Computed values

formula  symmetry  case  method  remark  result  expt.
wurtzite zinc oxide(10-10) slab  -  5.6 Å film  HSE06@PBE  -  electron affinity 4.38 eV  electron affinity = 4.6 eV ((10-10) face)
CoNi3Si8  C2/m, #12  neutral silicon monovacancy (V_Si) (site 2 of 4), 36-atom cell, from the pure elements  PET-OMat-S (machine-learned potential)  -  formation energy 1.19 eV  -
Heusler LiPd2Ge  Fm-3m, #225  neutral germanium on the palladium site (Ge_Pd), 32-atom cell  r2SCAN  -  mean outward shift of the defect site's first shell of neighbours 0.014 Å; largest shift of a host atom 0.051 Å  -
CdHg4Se5  I-4m2, #119  -  PBE  -  lattice constant a 4.430 Å; lattice constant c 31.17 Å; density 7.111 g/cm³; mean distance to the nearest neighbour 2.706 Å; shortest distance between two atoms 2.691 Å  -
ZrN  P63/mmc  -  PBE  -  lattice constant a 3.191 Å; lattice constant c 5.496 Å; density 7.210 g/cm³; mean distance to the nearest neighbour 2.298 Å; shortest distance between two atoms 2.298 Å  ZrN (cubic, Fm-3m): density = 7.32 g/cm³ (293 K)
Bi3SbSe3Te3  P1, #1  lead replacing bismuth (Pb_Bi) (site 1 of 3), 1 in 9  r²SCAN+D3(BJ)  -  lattice constant a 4.239 Å; lattice constant b 7.358 Å; lattice constant c 10.34 Å; mean distance from the doped site to its 6 nearest neighbours 3.131 Å; change in volume per atom -0.816 %  -
TaRhTe4  Pmn21  -  PBE+D3(BJ)  -  density of states within about 0.4 eV of the Fermi level 0.293 states/eV per atom  -
TiSi2O6  C222  Sb substituting for Si, 25% Sb  RPBE  -  largest spin moment on one atom 0.108 μB  -
GaAlNAs  P3m1, #156  -  PET-MAD-S 1.6 (machine-learned potential)  -  volume 16.1 Å³/atom  -
MgI2  -  Br substituting for I in a sheet, 1 in 24  PBEsol  -  electron affinity 2.72 eV  -
Cu3Au-type PtNi3(111) slab  -  10.6 Å film  PBE  -  spin polarisation near the Fermi level -72.09 %; largest spin moment on one atom 0.801 μB  -
Ga6SeS5  Cm  sheet, 2 layers  PBE0@PBE  doubtful  ionization potential 6.77 eV  -
MgSnAs2(11-20) slab  R3m, #160  8.6 Å film  PBEsol  -  electron affinity 4.53 eV  -
LuAlGa2O6  Cm, #8  -  PBEsol  doubtful  hole mass (harmonic mean over directions) 0.878 m_e  -
MoSeTe  P-3m1  sheet, 2 layers  LDA  -  ionization potential 5.65 eV  -
HfZr2N3(110) slab  I4/mmm, #139  9.1 Å film  PBEsol  -  mean distance to the nearest neighbour 2.193 Å; distance between the film's outermost nuclei 6.948 Å; shortest distance between two atoms 2.102 Å  -